Simulation summary

| formula | space group | system | theory | remark | result | lab value |
|---|---|---|---|---|---|---|
| NbTaC2 | P4/mmm | - | r2SCAN+rVV10 | - | formation energy per atom -0.73 eV per atom | - |
| MgCdGa4O8 | F-43m | - | GFN1-xTB (tight binding) | - | bulk elastic modulus 92 GPa | - |
| MgBr2 | R-3m | - | PBE+D3(BJ) | - | crystallographic density D_x 3.851 g/cm^3; average nearest-neighbour interatomic distance 2.671 angstrom; lattice parameter a 3.816 angstrom; cell parameter along the c axis 18.89 angstrom; mean bond length between the Br site and its 3 nearest neighbours 2.671 angstrom | MgBr2 (trigonal, P-3m1): density = 3.72 g/cm³ |
| PbZnTe2 | - | 2D slab, in-plane ε_xx = ε_yy = +0.5% | DFT (PBE) | - | electron affinity (EA) 4.40 eV | - |
| HfZrN2 | P-6m2 | - | DFT (PBEsol) | - | V/N 11.7 A^3/atom | - |
| Pb3CdSeTe3 | Pmmm | uniaxial [010] strain of -3.6% | DFT (PBEsol) | without LO-TO splitting | maximum zone-center phonon frequency (no LO-TO splitting) 125 cm^-1 | - |
| LaYAlGaO6 | R3 | +1.5% biaxial strain in the (0001) plane | DFT (r2SCAN) | - | orientationally averaged effective hole mass (harmonic average) 1.161 m₀ | - |
| HfZrO4 | P-4m2 | - | GW (G0W0 from PBE) | - | calculated band gap E_g 5.84 eV | - |
| cubic SrTiO3 | - | uniaxial [110] strain of +2.4% | DFT (PBE) | - | V/N 12.3 A^3/atom | unstrained SrTiO3 (Pm-3m): volume = 11.91 Å³/atom (diffraction) |
| cubic perovskite MgSnO3 | - | - | DFT (PBE) | - | crystallographic density D_x 4.840 g/cm^3; average nearest-neighbour interatomic distance 2.183 angstrom; lattice parameter a 4.032 angstrom; mean bond length between the Mg site and its 12 nearest neighbours 2.851 angstrom | - |
| chalcopyrite AgGaS2 | I-42d | - | DFT-LDA | - | Hill shear modulus 23.09 GPa; Young's modulus (Voigt–Reuss–Hill average) 63.14 GPa; elastic constant C11 101.6 GPa; elastic constant C12 72.50 GPa; elastic constant C13 68.48 GPa | shear modulus = 19 GPa, Young's modulus = 52 GPa, C11 = 87.9 GPa (chalcopyrite, Brillouin scattering), C12 = 58.4 GPa (tetragonal, single crystal, 298 K), C13 = 59.6 GPa (average of published measurements) |
| MnFe2 | C2/m | (010) in-plane biaxial strain of -2.4% | MACE-MPA-0 (machine-learned potential) | - | strain energy 12.20 meV atom⁻¹; mean in-plane stress σ_∥ (positive = tensile) -8.670 GPa | - |
| Na2BaSnO4 | P-6m2 | - | PBE+D3(BJ) | - | calculated band gap E_g 0.00 eV | - |
| Ag3Bi2PS6 | P-3m1 | - | DFT (PBEsol) | - | formation energy per atom -0.21 eV per atom | - |
| Zn2SnSiO6 | R3 | - | HSE06@PBE | - | calculated band gap E_g 3.88 eV | - |
| TaWN2 | Pmm2 | (001) in-plane biaxial strain of +0.75% | DFT (PBE) | - | D(E) averaged from about 0.4 eV below to about 0.4 eV above E_F 0.404 states/eV per atom; strain energy 2.943 meV atom⁻¹; mean in-plane stress σ_∥ (positive = tensile) 5.825 GPa | - |